Simulation summary

As measured, undoped AgCl (Fm-3m) has a band gap of 3.2 eV (298 K).
Task: estimate the mBJ result for a Zn dopant on an Ag site in NaCl-type silver chloride (1 in 16).
Answer: calculated maximum bandgap in the neighbourhood of the Fermi energy 2.381 eV and calculated E_LUMO − E_HOMO 0.000 eV

Q: What does PET-OMat-S (machine-learned potential) give for a (11-20)-oriented surface of PbSnSSe (R3m, rhombohedral) (10.5 Å film)?
A: The surface energy is 0.31 J m⁻².

Q: What does PBE+D3(BJ) give for a (10-10)-oriented surface of CaAgP (P-62m, hexagonal) (6.0 Å film) (remark: doubtful)?
A: The work function Φ is 2.80 eV.

Experiment gives MgO (Fm-3m) a volume of 9.33 Å³/atom (298 K, diffraction).
Task: estimate the DFT (PBE) result for MgO (magnesium oxide) (P42/mnm, tetragonal).
Answer: volume 12.7 A^3/atom

Q: What does AM05 give for a Sb dopant on a Si site in β-silicon nitride (1 in 18)?
A: The net magnetic moment of the simulation cell (spin only) is 1 Bohr magnetons and the maximum atom-resolved spin moment is 0.220 Bohr magnetons.

Q: What does rigid-ion Morse (force field) give for MgZnScAl3O8 (R3m)?
A: The incompressibility is 202 GPa.

Task: estimate the PBE+rVV10L+U result for a sheet of CoCl2.
Answer: maximum atom-resolved spin moment 2.647 Bohr magnetons

Task: estimate the HSE06@PBE result for the (110) surface of beta-Y2Si2O7 (C2/m) (5.4 Å film).
Answer: calculated minimum direct band gap 5.376 eV

In experiments on TaP (I41md), a = 3.32, c = 11.34 Å (body-centred tetragonal, non-centrosymmetric, single crystal, 300 K, x-ray diffraction) and the density is 11.1 g/cm³ (given as specific gravity).
Q: What does DFT (PBEsol) give for TaP (tantalum phosphide) (I41md, tetragonal)?
A: The lattice constant a is 3.309 angstrom, the c-axis length is 11.29 angstrom, the mass per unit volume is 11.39 g/cm3, the average nearest-neighbour interatomic distance is 2.511 angstrom and the average distance between Ta and its 6 nearest neighbours is 2.516 angstrom.

Q: What does r2SCAN meta-GGA give for a neutral In vacancy in a sheet of InGaS2 (36-atom cell) (remark: doubtful)?
A: The E_vac − E_VBM is 6.53 eV.

Q: What does DFT (PBE) give for Ba3SrZr4O12 (Pm, monoclinic)?
A: The ΔE_f is -3.31 eV per atom.

In experiments on the (110) surface of GaSb (F-43m), the ionisation energy is 4.76 eV (single crystal, (110) face, photoelectric threshold).
Task: estimate the DFT (PBEsol) result for a (110)-oriented surface of GaSb (gallium antimonide) (17.3 Å film).
Answer: E_vac − E_VBM 4.47 eV

Q: What does DFT (PBE) give for CrWMoO9 (P2/m, monoclinic)?
A: The ΔE_f is -1.77 eV per atom.

Task: estimate the r2SCAN meta-GGA result for ordered Cd0.5Hg0.5Te (P-4m2, tetragonal).
Answer: lattice constant a 4.650 angstrom and c-axis length 6.550 angstrom

Task: estimate the DFT (PBE) result for ordered TaAs0.75P0.25 (C2, monoclinic).
Answer: ΔE_f -0.62 eV per atom

Task: estimate the MACE-MPA-0 (machine-learned potential) result for neutral Sn on the Ge site (site 1 of 2) in HfSnGe2O8 (I-4, tetragonal) (24-atom cell, from the pure elements).
Answer: formation energy E_f 0.65 eV

Q: What does DFT (PBEsol) give for Fe substituting for Co in ZrCoBi (F-43m) (6.25% Fe)?
A: The lattice constant a is 6.142 angstrom, the mean dopant-site bond length (CN = 8) is 2.651 angstrom and the change in cell volume per atom is 0.113 %.

Q: What does r2SCAN meta-GGA give for a Cd dopant on an Al site (6-fold site) in InGaAl2Sb4 (P222, orthorhombic) (1 in 8)?
A: The substitution energy E_sub is -0.34 eV.

Task: estimate the HSE06 hybrid DFT result for HfSnSi2O8 (I-4m2, tetragonal).
Answer: calculated E_g 4.38 eV

Q: What does DFT (PBE) give for the (10-10) surface of wurtzite InSb (P63mc) (12.1 Å film)?
A: The surface energy is 0.30 J m⁻².

Q: What does HSE06@PBE give for the (11-20) surface of Li2TaSbO6 (R-3) (10.3 Å film)?
A: The calculated minimum direct band gap is 4.072 eV.

Task: estimate the DFT (PBEsol) result for a (11-20)-oriented surface of ordered PbS0.5Se0.5 (R-3m, rhombohedral) (8.6 Å film).
Answer: E_vac − E_VBM 4.81 eV

Task: estimate the r2SCAN meta-GGA result for a (100) film of PdAg3 (about 10 Å thick, with Mg for the outermost Pd).
Answer: calculated E_g 0.00 eV

Q: What does PET-MAD-S 1.6 (machine-learned potential) give for a (010)-oriented surface of SnGeSi4 (Imm2, orthorhombic) (18.0 Å film, hydrogen-capped)?
A: The E_surf with the bulk solid and H2 molecules as reference states is 0.255 J m⁻².

Task: estimate the PET-MAD-S 1.6 (machine-learned potential) result for Ga3Al2As4Sb (R3m, rhombohedral).
Answer: C44 33.78 GPa

Task: estimate the DFT (PBE) result for a Nb dopant on a W site in WO3 (tungsten trioxide) (P4/nmm, tetragonal) (12.5% Nb).
Answer: lattice constant a 5.369 angstrom, c-axis length 4.015 angstrom, mean dopant-site bond length (CN = 5) 1.935 angstrom and change in cell volume per atom 1.138 %

Task: estimate the HSE06@PBE result for the (100) surface of Mg3ZnO4 (I4/mmm) (4.3 Å film).
Answer: E_vac − E_VBM 6.30 eV

Q: What does DFT (PBE) give for Ag substituting for Zn (site 3 of 3) in Mg2Zn3Te5 (Cm) (1 in 9) (remark: doubtful)?
A: The net magnetic moment of the simulation cell (spin only) is 0.000 Bohr magnetons and the maximum atom-resolved spin moment is 0.000 Bohr magnetons.

Q: What does DFT (PBE) give for ordered Hf0.75Zr0.25Al3 (Amm2, orthorhombic)?
A: The ΔE_f is -0.42 eV per atom.

Task: estimate the r2SCAN meta-GGA result for a vanadium dopant on a Ta site in TiTaC2 (R-3m, rhombohedral) (1 in 8).
Answer: DOS near E_F (about ±0.4 eV) 0.295 states/eV per atom

Task: estimate the EAM (force field) result for the (111) surface of Al3Ni (Pm-3m) (11.1 Å film).
Answer: surface energy 1.26 J m⁻²

Task: estimate the SCAN result for Ca3Hf3Sn2C2 (P-4m2, tetragonal) (remark: doubtful: the average over energy may be far from the value at the Fermi level itself, and can even change the other way).
Answer: DOS near E_F (about ±0.4 eV) 0.461 states/eV per atom